formula; space group; system; method; remark; result; experiment
CV2; Pbcn; (110) surface, 10.6 Å film; LDA; doubtful: it includes the strain energy of another functional's geometry; surface energy per unit area 3.57 J m-2; -
Ge₆Si₅C; Pmm2; Al atom occupying a Si lattice site (site 2 of 5), 1-in-20 replacement; SevenNet-l3i5 (machine-learned potential); -; energy of substitution -0.44 eV; -
Fe₅Pt₅Pd₂; -; (100) thin film, ca. 12 Å thick, in the ordered crystal's own setting, outermost Fe sites occupied by Ni; HSE06; -; "DOS within ~0.2 eV of EF 0.403 states/eV per atom; spin polarization around the Fermi energy -32.25 %; largest single-site spin moment (m_max) 3.625 μB"; -
tetragonal HfO₂; -; -; HSE06; -; atomic volume 10.9 Å³ per atom; HfO2 (P21/c): volume = 11.53 Å³/atom (diffraction)
Rh4Co5; I4/mmm; (100) surface, 7.7 Å film; HSE06; -; theoretical bandgap energy 0.00 eV; -
Ti6CoRu7Al2; C2; -; PET-OMat-S (machine-learned potential); -; formation energy from the elements -0.74 eV/atom; -
ordered In₁.₅Al₁.₅NAs₂; P3m1; S atom occupying an As lattice site (site 3 of 4), 1-in-12 replacement; r2SCAN; -; "a 3.901 angstrom; c 19.18 angstrom; average distance from the dopant site to its 4 nearest neighbors 2.444 angstrom; relative variation of the volume per atom 0.314 %"; -
KLa₂TaO₆; C2/m; F atom occupying an O lattice site (site 1 of 4), 1-in-24 replacement; r2SCAN; -; "net μ_spin per cell 1 μB; largest single-site spin moment (m_max) 0.048 μB"; -